Computed values

| Compound | Space group | Case | Theory | Result | experimental value |
|---|---|---|---|---|---|
| TaNbN (tantalum niobium nitride) | Cm, no. 8 | - | LDA | density of states within about 0.2 eV of the Fermi level 0.368 states/eV per atom | - |
| SrBaZr2O6 (strontium barium zirconium oxide) | P4/mmm, no. 123 | +6.75% shear, axes [001] and [100] | HSE06@PBE | computed band gap 4.8 eV | - |
| Ce-Zn compound CeZn5 | P6/mmm, no. 191 | (11-20) plane strained biaxially by +1.2% | RPBE+D3 | net moment 0.1 μB/atom | - |
| RbLaMnO3 (rubidium lanthanum manganese oxide) | C2/m, no. 12 | - | PBE+U | net moment 0.0 μB/atom | - |
| Pb2AlNbO6 (lead aluminum niobium oxide) | Pmm2, no. 25 | (001) plane strained biaxially by +0.75% | PET-MAD-S 1.6 (machine-learned potential) | volume 12 Å³/atom | - |
| In3AlO6 | R3 | -2.4% uniaxial strain along [0001] | PBEsol | hole mass (harmonic mean over directions) 2.743 m_e | - |
| InGa3Al2Sb6 (indium gallium aluminum antimonide) | Cm, no. 8 | - | HSE06@PBE | computed band gap 0.7 eV | - |
| Mg7ZnO8 | P2/m | -1.5% biaxial strain in the (010) plane | rigid-ion Morse (force field) | energy relative to the unstrained cell 4.717 meV/atom; mean in-plane stress, positive in tension -5.427 GPa | - |
| Sr2Pd4As2SbP | P4mm, no. 99 | (100) plane strained biaxially by +0.8% | rSCAN | density of states within about 0.2 eV of the Fermi level 0.416 states/eV per atom | - |
| HfSnS4 (hafnium tin sulfide) | - | sheet | PBE | mean distance to the nearest neighbour 2.562 Å; height between the outermost atoms 2.927 Å; lattice constant a 3.659 Å; lattice constant b 6.433 Å; mean distance from the Hf site to its 6 nearest neighbours 2.568 Å | - |
| Ge4S2SeTe | Pmmm | - | PBEsol | energy of formation -0.2 eV/atom | - |
| CoNi4Si10 (cobalt nickel silicide) | I4/mmm, no. 139 | (001) plane strained biaxially by +1% | PBE | volume 13 Å³/atom | - |
| Mg2PtPd | Fm-3m | - | PBEsol | density of states within about 0.2 eV of the Fermi level 0.369 states/eV per atom; mean Fermi velocity 7.721 10⁵ m/s | - |
| Ga4Al2N3As3 | P3m1, no. 156 | - | BLYP | density of states within about 0.4 eV of the Fermi level 0.078 states/eV per atom | - |
| InN (indium nitride) | P-6m2, no. 187 | - | rSCAN | volume 13 Å³/atom | InN (P63mc): volume = 15.39 Å³/atom (diffraction) |
| Ca3AsSb | Pmm2 | +1% biaxial strain in the (001) plane | B3LYP | computed band gap 1.8 eV | - |